First-principles data

RTP (RbTiPO5), under an applied pressure of 10 GPa by DD-r2SCANH → computed smallest direct gap 6.147 eV [observed: RbTiPO5 (Pna21) at ambient pressure: optical gap 3.22 eV (along c, polarized transmission)]
BaSrCdLaTe4 (space group Imma), Imma order with 50% unlike pairs by HSE (remark: doubtful: it includes the strain energy of another functional's geometry) → energy relative to the P2/m order 1.505 meV/atom
Ti5WRu4 (space group P4/mmm), under an applied pressure of 4 GPa by PBEsol+DMFT → largest lasting moment of a d shell in the paramagnet 0.070 μB, largest instantaneous moment of a d shell 1.578 μB, mass enhancement of the quasiparticles 1.086
V6PtAl (space group Pm-3) by r2SCAN+rVV10 (remark: doubtful: it includes the strain energy of another functional's geometry) → formation energy -0.36 eV/atom